{"compound": "PdCu2", "space_group": "#12", "system": "16 GPa", "method": "r²SCAN", "atomic volume [A^3/atom]": 11.7}
{"compound": "LaAlO3", "space_group": "#11", "method": "PBEsol", "atomic volume [A^3/atom]": 13.9, "experiment": "LaAlO3 (Pm-3m): volume = 11.11 Å³/atom (diffraction)"}
{"compound": "TiSe", "space_group": "#194", "method": "MACE-MPA-0 (machine-learned potential)", "atomic volume [A^3/atom]": 17.3, "experiment": "volume = 17.06 Å³/atom (diffraction)"}
{"compound": "Nb3SnS5Se3", "space_group": "P3m1", "method": "r²SCAN+rVV10", "atomic volume [A^3/atom]": 21.5}
{"compound": "C12H18Cd2Cl4N6Se2", "space_group": "#2", "method": "PET-OMAD-S+D3(BJ) (machine-learned potential)", "atomic volume [A^3/atom]": 11.6}
{"compound": "Fe5Pt3", "space_group": "#119", "system": "1.5 GPa", "method": "MEAM (force field)", "atomic volume [A^3/atom]": 12.9}
{"compound": "Pd4Cu5", "space_group": "#12", "method": "PBEsol", "atomic volume [A^3/atom]": 13.0}
{"compound": "CdInSbTe", "space_group": "R3m", "method": "PBEsol0", "atomic volume [A^3/atom]": 33.8}
{"compound": "Cd5S3SeTe", "space_group": "R3m", "system": "at 4 GPa", "method": "r²SCAN", "atomic volume [A^3/atom]": 21.3}
{"compound": "MgCd2F6", "space_group": "#162", "method": "LDA", "remark": "doubtful: it relaxed to a cell whose proportions differ from the given one's by over 8%", "atomic volume [A^3/atom]": 12.3}
{"compound": "orthorhombic Ca2Sn", "method": "PBEsol", "remark": "doubtful: it relaxed to a cell whose proportions differ from the given one's by over 8%", "atomic volume [A^3/atom]": 30.0}
{"compound": "RuMn", "space_group": "P4/mmm", "method": "LDA", "atomic volume [A^3/atom]": 11.8}
{"compound": "SrMoPO2", "space_group": "P4/mmm", "method": "r²SCAN", "atomic volume [A^3/atom]": 15.7}
{"compound": "Ti5Al3", "space_group": "#140", "method": "GAM", "atomic volume [A^3/atom]": 16.5}
{"compound": "In2AlSe4", "space_group": "#82", "method": "r²SCAN", "atomic volume [A^3/atom]": 29.3}
{"compound": "CaZn2O3", "space_group": "#156", "method": "LDA", "atomic volume [A^3/atom]": 12.9}
{"compound": "Cd3Zn2S2Te3", "space_group": "Imm2", "method": "BEEF-vdW", "atomic volume [A^3/atom]": 29.8}
{"compound": "SrGeH6", "space_group": "#166", "method": "HSE06", "atomic volume [A^3/atom]": 10.4}
{"compound": "VFeCoNi", "space_group": "#47", "method": "r²SCAN", "remark": "doubtful", "atomic volume [A^3/atom]": 11.3}
{"compound": "Sc2STe2", "space_group": "R-3m", "system": "+0.8% biaxial strain in the (0001) plane", "method": "rev-vdW-DF2", "atomic volume [A^3/atom]": 25.6}
{"compound": "L10 TiRh", "method": "LDA", "atomic volume [A^3/atom]": 14.1, "experiment": "volume = 14.95 Å³/atom (diffraction)"}
{"compound": "CsNaMgCdBi2", "space_group": "#25", "method": "PBEsol", "atomic volume [A^3/atom]": 35.1}
{"compound": "HfSi4C4Sn", "space_group": "Cm", "method": "PBEsol", "atomic volume [A^3/atom]": 13.6}
{"compound": "Sn2TiSSe5", "space_group": "#156", "method": "LDA", "atomic volume [A^3/atom]": 22.9}
{"compound": "InScZnO4", "space_group": "#160", "system": "-1% (0001) biaxial strain", "method": "WC", "atomic volume [A^3/atom]": 12.5}
{"compound": "Sc2CoRh3Sn2", "space_group": "Fmmm", "method": "PBEsol", "atomic volume [A^3/atom]": 15.8}
{"compound": "Ba3SSe2", "space_group": "#71", "method": "PET-OMAD-S (machine-learned potential)", "atomic volume [A^3/atom]": 34.2}
{"compound": "Sc5As4Te", "space_group": "Immm", "method": "PBEsol", "atomic volume [A^3/atom]": 20.8}
{"compound": "C15 YbPt2", "method": "r²SCAN", "atomic volume [A^3/atom]": 18.1, "experiment": "volume = 17.90 Å³/atom (diffraction)"}
{"compound": "ZnBi2", "space_group": "#164", "method": "PET-OMat-S (machine-learned potential)", "remark": "doubtful: it relaxed to a cell whose proportions differ from the given one's by over 8%", "atomic volume [A^3/atom]": 28.6}
{"compound": "Li2NiBr5", "space_group": "#8", "system": "-1.6% (010) biaxial strain", "method": "PBEsol", "atomic volume [A^3/atom]": 24.2}
{"compound": "Ca2Ni4AgSb3", "space_group": "P-4m2", "method": "r²SCAN", "atomic volume [A^3/atom]": 19.1}